First-principles data

According to PBEsol, a neutral missing O atom in cubic uranium dioxide (UO2) in Fm-3m, #225 (24-atom cell, O-rich) has a ΔEf of 6.04 eV.

According to PBE0, a Mn atom occupying a vanadium lattice site in α-vanadium pentoxide (1 in 8) (remark: doubtful) has a calculated largest spacing between adjacent energy levels near the Fermi level of 3.600 eV. As measured, undoped V2O5 (Pmmn) has a band gap of 2.06 eV (powder, diffuse reflectance).

According to PBEsol, a Ga atom occupying a Zr lattice site in tetragonal zirconia (1 in 8) has a cell spin magnetic moment of 1 μ_B and a maximum spin magnetic moment on a single atom of 0.117 μ_B.

According to HSE06, a neutral Sb-on-In antisite (next to 4 Sb) in In3Al4As4Sb3 in P1 (42-atom cell, from the pure elements) (remark: doubtful: it includes the strain energy of another functional's geometry) has a ΔEf of 1.65 eV.